crystal; symmetry; case; lab value; theory; remark; result
wurtzite CdTe; P6₃mc; (101̄0) surface, 11.9 Å thick film; -; r²SCAN; -; specific surface energy 0.24 J/m^2
GaAl₅N₃P₃; Cm; substitutional Ge impurity at the Al site (site 1 of 5), sublattice concentration 1/15; -; PET-OMAD-S (machine-learned potential); -; ΔE_sub 2.48 eV
YSc3AlN5; Cm; -; -; r²SCAN; -; "lattice parameter a 10.59 Å; unit-cell edge length b 3.197 Å; unit-cell edge length c 7.840 Å"
ordered CdSe₀.₅Te₀.₅; R3m; (112̄0) surface, 4.5 Å thick film; -; GGA-PBE; -; CBM depth below vacuum 3.54 eV
CrNi₃; I4/mmm; (100) surface, 5.2 Å thick film; -; GGA-PBEsol; not the ground state; magnetic moment 0.49 μB/atom
Li2SrPbN2; Fmmm; -; -; GGA-PBE; doubtful: the cell and its end members may not have kept one structure; energy relative to the composition-weighted average of LiSrN and LiPbN in their P42/mmc forms -19.82 meV per atom
NbC; F4̄3m; (110) surface, 6.8 Å thick film; -; revPBE; -; average DOS within approximately ±0.2 eV of the Fermi level 0.315 states/eV per atom
Sr2AlTaO6; C2/m; Si substituting for Al, 1 in 4; -; PET-OMat-S (machine-learned potential); -; ΔE_sub 2.09 eV
antifluorite Na₂S; -; (110) surface, 9.3 Å thick film; -; GGA-PBEsol; doubtful: it includes the strain energy of another functional's geometry; specific surface energy 0.41 J/m^2
ordered Ga₀.₅Al₁.₅O₃; R3; neutral vacant O site (site 1 of 2), calculated in a cell of 40 atoms; Ga0.5Al1.5O3 (alloy, R-3c): band gap = 7.88 eV (film, XPS energy-loss onset); HSE06@PBE; -; "theoretical widest DOS gap near the Fermi level EF 4.884 eV; theoretical ε(lowest unoccupied) − ε(highest occupied) 4.884 eV"
TiNbCN; P3m1; -; -; GGA-PBEsol; -; average DOS within approximately ±0.4 eV of the Fermi level 0.648 states/eV per atom
r-BN; R3m; 2D form, 3-layer slab; BN (R3m): optical gap = 6.15 eV (film, 1 layer, 4 K, deep-UV reflectance contrast); HSE06@PBE; -; theoretical band-gap energy 5.58 eV